Calculations on CrVMoO6 (C2/m) with r2SCAN yield a cell volume per atom of 10.2 Å³ per atom.
With HSE06, we obtain for Tm2TeS2 (Immm) (remark: 4f levels left out) a calculated energy band gap of 2.49 eV.
With PBE, we obtain for SrB2O4 (C2/c) a formation energy per atom of -2.71 eV/atom.
With r2SCAN, we obtain for K3P (P63/mmc) an ε∞ (r2SCAN) of 5.77.
Calculations on K3Bi2Br9 (P321) with HSE06 yield a calculated energy band gap of 3.48 eV.
Calculations on Cs2Cu2SnS4 (C222) with HSEsol yield a cell volume per atom of 24.6 Å³ per atom.
Calculations on Mo3Te3I (R-3) with r2SCAN yield a cell volume per atom of 27.2 Å³ per atom.
Calculations on U2ONS2 (P-4m2) (compare: mixture) with PBEsol yield a volume V from the PBE functional revised for solids (PBEsol) of 15.24 Å³ per atom, an E_f (PBEsol) of -1.952 eV/atom and a highest PBEsol on-site magnetic moment of 1.20 Bohr magnetons.
Calculations on rutile TiO2 (P42/mnm) with r2SCAN+rVV10 yield a calculated energy band gap of 2.22 eV. Measurements on TiO2 (P42/mnm) find a band gap of 3.0 eV (rutile, direct).
With r2SCAN+rVV10, we obtain for 2H-BaNiO3 a calculated minimum direct band gap of 1.70 eV.
With HSE06, we obtain for Li2MgTiO4 (P4122) a calculated minimum direct band gap of 5.06 eV.
With r2SCAN, we obtain for LiBa4B3N6 (R3m) a crystal density of 4.54 g/cm^3, a formation energy with respect to competing phases of -7 meV/atom and an E_coh of 5.27 eV/atom. In experiments on LiBa4B3N6 (cubic, Im-3m), the density is 4.564 g/cm³ (X-ray density).
With HSE06, we obtain for Ag2S4O13 (C2) a calculated minimum direct band gap of 5.38 eV.
With r2SCAN linear response, we obtain for MgV2Te2Se (Ama2) a magnon bandwidth from linear-response theory of 113 meV, a Curie-Weiss temperature from linear response of -344 K and a linear-response magnon speed of 41.4 km/s.
With HSE06, we obtain for K2BaAs2 (I4/mmm) a formation energy per atom of -0.60 eV/atom.
With PBE, we obtain for Ca2CdSb2 (Pnma) a cell volume per atom of 30.2 Å³ per atom. In experiments on it, the volume is 29.25 Å³/atom (120 K, diffraction).
With HSE06, we obtain for K3Cr2AgAs4 (C2/m) a bandgap calculated with the HSE06 hybrid functional of 0.92 eV.
Calculations on Heusler Co2MnSb with r2SCAN yield a net magnetic moment μ of 1.50 Bohr magnetons per atom.
With r2SCAN, we obtain for Ba4Cu2Sc2O9 (Fmmm) a crystal density of 5.56 g/cm^3 and an E_coh of 5.62 eV/atom.
Calculations on LiScZrO4 (P4322) with r2SCAN yield a crystal density of 4.00 g/cm^3, a formation energy with respect to competing phases of 25 meV/atom and an E_coh of 6.67 eV/atom.
Calculations on BaMg2Ga2N4 (Cm) with HSE06 yield a calculated minimum direct band gap of 3.15 eV.
Calculations on Mn5PtSn2 (P-4m2) with r2SCAN yield a formation energy per atom of -0.21 eV/atom.
With r2SCAN, we obtain for Ba5PtTl2 (Fmmm) a net magnetic moment μ of 0.00 Bohr magnetons per atom.
Calculations on NaHfSe2 (P-3m1) with r2SCAN yield a cell volume per atom of 22.3 Å³ per atom.
With PBEsol, we obtain for CuV2S4 (F-43m) a crystal density of 4.37 g/cm^3 and a DOS at the Fermi level of 0.44 per eV per atom. Measurements on CuV2S4 (spinel, Fd-3m) find a density of 4.12 g/cm³ (X-ray density).
Calculations on Li3SbS4 (P-42m) with r2SCAN yield a formation energy per atom of -0.81 eV/atom.
With r2SCAN, we obtain for Be2Ga2O5 (C2221) a net magnetic moment μ of 0.00 Bohr magnetons per atom.
Calculations on SrMg2As2 (I4/mmm) with HSEsol yield a calculated minimum direct band gap of 1.67 eV, a crystal density of 4.00 g/cm^3 and a formation energy with respect to competing phases of 132 meV/atom.
With LAK, we obtain for BaFe2O4 (P6322) a calculated LAK direct–fundamental gap difference of 0.04 eV.
With r2SCAN+D4, we obtain for AlSb2Se2Br5 (P-1) a crystal density of 4.11 g/cm^3 and a formation energy with respect to competing phases of 24 meV/atom.
With HSE06, we obtain for Li2WO4(IV) a net magnetic moment μ of 0.00 Bohr magnetons per atom.
With r2SCAN+rVV10, we obtain for Ba2CuO2Cl (P63mc) a cell volume per atom of 24.7 Å³ per atom. As measured, Ba2CuO2Cl (R-3m) has a volume of 24.99 Å³/atom (diffraction).